PBEsol run on MoRu in P6̄m2, hexagonal, (112̄0) facet, 9.6 Å film finished: density of states within about 0.2 eV of the Fermi energy = 1.010 states/eV per atom
PBEsol run on PtIn₂ in Fm3̄m, cubic, (111) facet, 7.5 Å film finished: E_vac − EF = 4.00 eV
PW91 run on Nb2AsP in Imm2 finished: computed energy gap = 0.00 eV
PBEsol run on Sn₃Ge₃N₈ in P6̄, hexagonal, neutral missing nitrogen atom (next to 2 Ge and 1 Sn), 28-atom cell, from the pure elements finished: defect formation energy = 1.63 eV
PBE run on rock-salt indium mononitride, (001) facet, 11.8 Å film finished: ⟨dNN⟩ = 2.337 Å, slab thickness d between the centres of the outermost atoms = 9.386 Å, shortest nearest-neighbor distance = 2.332 Å
PBEsol run on MgSnO2 in P21/m, (010) surface, 3.5 Å film finished: ⟨dNN⟩ = 2.003 Å, slab thickness d between the centres of the outermost atoms = 1.822 Å, shortest nearest-neighbor distance = 1.960 Å
PBE run on Sn₃C₂Ge in P3m1, trigonal, (112̄0) facet, 5.7 Å film finished: density of states within about 0.2 eV of the Fermi energy = 0.410 states/eV per atom
PET-MAD-S 1.6 (machine-learned potential) run on ZrTa₄C₅ in C2/m, monoclinic finished: enthalpy of formation = -0.81 eV atom⁻¹
r2SCAN run on TaNbP₂ in Cm, monoclinic, neutral missing phosphorus atom (site 6 of 6), 36-atom cell, from the pure elements finished: defect formation energy = 4.41 eV
MACE-MPA-0 (machine-learned potential) run on PdNiGeSi in Pmn2₁, orthorhombic, (100) facet, 6.9 Å film finished: surface energy = 1.31 J/m2
PBE run on disodium selenide (Na₂Se), (110)-oriented film, about 10 Å thick, with Ag for the outermost Na finished: ionisation energy = 5.51 eV
PBEsol run on GeBi₃SbTe₇ in P3m1, trigonal, neutral bismuth-on-tellurium antisite defect (site 2 of 7), 36-atom cell, from the pure elements (remark: doubtful: it includes the strain energy of another functional's geometry) finished: defect formation energy = 1.28 eV
r2SCAN run on VMoN₂ in P3̄m1, trigonal, (101̄0) facet, 4.8 Å film finished: surface energy = 2.19 J/m2
PBE+D3(BJ) run on SrCeO3 in P3m1 (remark: doubtful: it includes the strain energy of another functional's geometry) finished: enthalpy of formation = -3.15 eV atom⁻¹ [measured: SrCeO3 (Pnma): formation enthalpy = -1687 kJ/mol (298.15 K, solution calorimetry in HCl + KI)]
r2SCAN run on orthorhombic LaInO3 in Pnma finished: computed energy gap = 3.55 eV
PBE run on Li₆Hf₂O₇ in C2/c, monoclinic, yttrium substitutional on hafnium, 1 in 4 finished: total spin moment per cell = 0.936 μB, highest spin moment of any atom = 0.204 μB
PBE run on InAlPSb in P3m1, trigonal, (112̄0) facet, 4.3 Å film finished: surface energy = 0.27 J/m2
rev-vdW-DF2 run on WMoSe3Te in P3m1 finished: a-axis length = 3.360 Å, c-axis length = 26.62 Å
PBEsol+D3(BJ) run on Ga₄Te₂SeS in P3m1, trigonal, germanium substitutional on gallium (site 1 of 4), 1 in 16 (remark: doubtful: the moment doesn't fit the electron count, so bands are partly filled on this k-mesh) finished: total spin moment per cell = 0.557 μB, highest spin moment of any atom = 0.104 μB
CHGNet 0.3.0 (machine-learned potential) run on NiCuO₄ in Imma, orthorhombic, (110) facet, 6.0 Å film finished: surface energy = 0.52 J/m2
r2SCAN+rVV10 run on hafnium metal (Hf), (101̄0)-oriented film, about 11 Å thick, with Zr for the outermost Hf finished: E_vac − EF = 3.78 eV
PBE0@PBE run on SnSSe in P3m1, trigonal, two-dimensional (2D) nanosheet, 3 layers finished: computed smallest direct gap = 2.437 eV
PBE run on Pt₂GeSi, (100)-oriented film, about 7 Å thick (on the ordered crystal's own axes), with Sn for the outermost Ge finished: E_vac − EF = 4.68 eV
PBEsol run on face-centered cubic elemental ruthenium, (001) facet, 15.1 Å film finished: density of states within about 0.2 eV of the Fermi energy = 1.310 states/eV per atom
GW (G0W0@PBE) run on geikielite (MgTiO3) in R-3 finished: computed energy gap = 5.68 eV [measured: band gap = 3.7 eV (298 K)]
LDA run on MoReS4 in C2/m, sheet, 1 layer (remark: doubtful: it includes the strain energy of another functional's geometry) finished: enthalpy of formation = -0.81 eV atom⁻¹
r2SCAN run on 3C-aluminium nitride, (110) facet, 6.2 Å film finished: surface energy = 2.52 J/m2
SCAN run on GeSiC2 in R3m, Al substituting for Si, 1 in 7 finished: computed largest eigenvalue gap in the neighborhood of the Fermi level = 0.374 eV, computed HOMO-LUMO gap = 0.000 eV
LDA run on HfTiTaN3 in P3m1, (11-20) surface, 7.7 Å film finished: surface energy = 3.04 J/m2
LDA run on molybdenum tetraphosphide (MoP₄) in C2/c, monoclinic finished: density of states within about 0.2 eV of the Fermi energy = 0.087 states/eV per atom
PBEsol run on NiSc in P4/mmm, tetragonal, platinum substitutional on nickel, under +3% of biaxial strain in the (001) plane, 6.25% Pt finished: density of states within about 0.4 eV of the Fermi energy = 0.718 states/eV per atom
PBEsol run on MgZn₇O₈ in P3m1, trigonal finished: computed largest eigenvalue gap in the neighborhood of the Fermi level = 0.894 eV, computed HOMO-LUMO gap = 0.894 eV